tetragonal NbLiO3 (P4mm, No. 99) (+3.38% [001]/[110] shear strain) was studied in revPBE (remark: doubtful: it relaxed to a cell whose proportions differ from the given one's by over 8%), where its computed smallest direct gap equals 2.744 eV. When unstrained NbLiO3 (R3c) is measured, the smallest direct gap is 4.3 eV (single crystal, 298 K, direct transition).

pyrochlore TaAgO3 (ε_biax = +2.4% in the (110) plane, all other strains zero) was studied in PBEsol, where its computed smallest direct gap equals 1.379 eV.

SnPbO2 (P4/nmm) was studied in HSE06@PBE, where its computed smallest direct gap equals 2.381 eV.

tetragonal AlGaCu2S4 (I-4, No. 82) was studied in r²SCAN, where its computed smallest direct gap equals 1.516 eV.

tetragonal SnCs2ClI5 (I4mm, No. 107) (pressure: 1 GPa) was studied in r2SCANh, where its computed smallest direct gap equals 0.925 eV.

Within r2SCAN+rVV10, Zr2SbAs3S12 (Pm) is found to have a computed smallest direct gap of 1.374 eV.

Within HSE03, a sheet of InTe (+1% biaxial strain in its plane) is found to have a computed smallest direct gap of 1.694 eV.

monoclinic In2Cu2S3Se (C2, No. 5) (-0.5% [010] uniaxial strain) was studied in r²SCAN, where its computed smallest direct gap equals 0.297 eV. In the lab, CuInSe0.5S1.5 (alloy, I-42d) shows a band gap of 1.33 eV (film, 295 K, optical transmission).

rutile HfO2 (P4_2/mnm, No. 136) (+3% [110] uniaxial strain) was studied in GLLB-SC, where its computed smallest direct gap equals 6.836 eV. Experiment gives unstrained HfO2 (monoclinic, P21/c) a smallest direct gap of 5.61 eV (powder, 300 K, diffuse reflectance).

rhombohedral HfLi8O6 (R-3, No. 148) was studied in HSE06@PBE, where its computed smallest direct gap equals 7.436 eV.

Within PBE0, monoclinic BaCO3 (C2/m, No. 12) is found to have a computed smallest direct gap of 6.998 eV.

tetragonal TiZrSr2O6 (P4/mmm, No. 123) (pressure: 12 GPa) was studied in PBEsol, where its computed smallest direct gap equals 2.579 eV.